Calculated properties

Within PET-MAD-S 1.6 (machine-learned potential), A15 GaNb₃ is found to have a V/N of 17 A^3/atom. As measured, GaNb3 (Pm-3n) has a volume of 17.21 Å³/atom (diffraction).
Within CHGNet 0.3.0 (machine-learned potential), orthorhombic Zr₂HfGeO₈ (space group Amm2) is found to have a V/N of 12 A^3/atom.
wurtzite magnesium telluride was studied in MACE-MPA-0 (machine-learned potential), where its V/N equals 34 A^3/atom. Experiment gives it a volume of 33.00 Å³/atom (diffraction).
tetragonal ordered Ba₀.₅Sr₀.₅TiO₃ (space group P4mm) (+0.8% biaxial strain in the (001) plane) was studied in GGA-PBE, where its V/N equals 13 A^3/atom.
Within MACE-MPA-0 (machine-learned potential), orthorhombic SnTi₂Ba₃O₉ (space group Cmmm) (-3% biaxial strain in the (001) plane) is found to have a V/N of 13 A^3/atom.
Sn3SiGe4 (space group Cm) (-1.5% uniaxial strain along [010]) was studied in GGA-PBEsol, where its V/N equals 27 A^3/atom.
rhombohedral Ti₃NbC₄ (space group R3̄m) was studied in GFN1-xTB (tight binding), where its V/N equals 9 A^3/atom.
orthorhombic ordered Zn₀.₅Hg₀.₅S₀.₅Se₀.₅ (space group Pmm2) (+1.5% biaxial strain in the (001) plane) was studied in GGA-PBEsol, where its V/N equals 24 A^3/atom.
Within CHGNet 0.3.0 (machine-learned potential), rhombohedral ordered Sc₀.₇₅In₀.₂₅N (space group R3̄m) (-0.75% uniaxial strain along [1-100]) is found to have a V/N of 12 A^3/atom.
Within GGA-PBE, tetragonal ordered Hf₂Al₀.₅Ga₀.₅ (space group I422) is found to have a V/N of 20 A^3/atom.
monoclinic ScBN₂ (space group Cm) was studied in GGA-PBE, where its V/N equals 10 A^3/atom.
Within EAM (force field), L11 AgPd (space group R3̄m) is found to have a V/N of 16 A^3/atom.
Within MACE-MPA-0 (machine-learned potential), rhombohedral ordered Ga₀.₅Al₀.₅As (space group R3m) (-0.8% biaxial strain in the (0001) plane) is found to have a V/N of 23 A^3/atom.
SrBaF4 (space group P4/mmm) was studied in PET-MAD-S 1.6 (machine-learned potential), where its V/N equals 18 A^3/atom.
Within SevenNet-0 (machine-learned potential), tetragonal In₂Ag (space group I4/mmm) is found to have a V/N of 23 A^3/atom. Experimentally, In2Ag (I4/mcm) has a volume of 22.17 Å³/atom (diffraction).
Within MACE-MPA-0+D3(BJ) (machine-learned potential), GaAlO3 (space group Cm) (-1% uniaxial strain along [010]) is found to have a V/N of 10 A^3/atom.